In$_{8}$P$_{3}$As$_{5}$ (Pm), (001) in-plane biaxial strain of -2%; DFT-r2SCAN; volume: 26.6 Å³ per atom
B6P3AsSb2 (Pm); DFT-PBEsol; volume: 13.9 Å³ per atom
Pt$_{3}$Ru$_{5}$ (P$\bar{6}$m2), (0001) in-plane biaxial strain of +1.6%; DFT-PBEsol; volume: 14.2 Å³ per atom
GeSi$_{2}$C$_{2}$Sn (Imm2), (010) in-plane biaxial strain of +1.5%; DFT-PBEsol; volume: 15.0 Å³ per atom
Cd4Mg3ZnTe8 (I-4m2); DFT-PBEsol; volume: 33.1 Å³ per atom
Ag2BiPS4 (C2/m); DFT-PBEsol; volume: 19.0 Å³ per atom
NiCoSi$_{4}$ (C2/m), (001) in-plane biaxial strain of -0.8%; SevenNet-l3i5 (machine-learned potential); volume: 12.9 Å³ per atom
B2 AlNi (Pm$\bar{3}$m); DFT-PBEsol; volume: 11.7 Å³ per atom [observed: volume 11.96 Å³/atom (diffraction)]
CoPd3Ni2 (Amm2), +3% biaxial strain in the (001) plane; MACE-MPA-0 (machine-learned potential); volume: 13.9 Å³ per atom
TiIn$_{2}$MnO$_{6}$ (P$\bar{6}$m2), -3% uniaxial strain parallel to [11$\bar{2}$0]; MACE-MPA-0 (machine-learned potential); volume: 12.5 Å³ per atom
Co$_{8}$Sb$_{3}$As (P4mm), moments aligned ferromagnetically; DFT-PBEsol; volume: 13.6 Å³ per atom
SnSi$_{11}$ (R3), (0001) in-plane biaxial strain of +1.5%; GFN1-xTB (tight binding); volume: 23.1 Å³ per atom